compound; space group; method; result; experiment
Pnma MoO₃(100) on Pm3̄m TlCl(100); -; r2SCAN+rVV10; "work of separation 0.266 J/m²; shortest distance across 3.25 Å; interface dipole 1.69 eV"; -
P2₁3 RuSi(110) on F4̄3m SiGe(110); -; r2SCAN+rVV10 with HSE06 band edges; "valence offset (film less substrate) -0.00987 eV; conduction offset (film less substrate) -0.322 eV"; -
Fm-3m BaTe(100) on Fd-3m Y2Ti2O7(100); -; r2SCAN+rVV10; "work of separation 0.761 J/m²; shortest distance across 2.41 Å; interface dipole 0.111 eV"; -
I4₁/amd Sn(101) on P6/mmm TiB₂(101̄1); -; r2SCAN+rVV10; "work of separation 1.96 J/m²; shortest distance across 2.35 Å; contact potential -0.150 eV"; -
Fm3̄m CoSi₂(110) on C2/m As₂Te₃(001); -; r2SCAN+rVV10; "shortest distance across 2.24 Å; interface dipole 0.543 eV"; -
Fm3̄m Ar(100) on F4̄3m BP(100), coincidence cell 4; -; r2SCAN+rVV10; "work of separation 0.131 J/m²; shortest distance across 3.52 Å; interface dipole -0.0986 eV"; -
P-62m CaAgP(10-10) on F-43m InP(111)A, fit 2; -; r2SCAN+rVV10; "work of separation 1.42 J/m²; shortest distance across 2.49 Å; interface dipole -0.0819 eV"; -
cubic cadmium sulfide; No. 216; DFT (r2SCAN); volume 25.4 Å³/atom; volume = 24.81 Å³/atom (diffraction)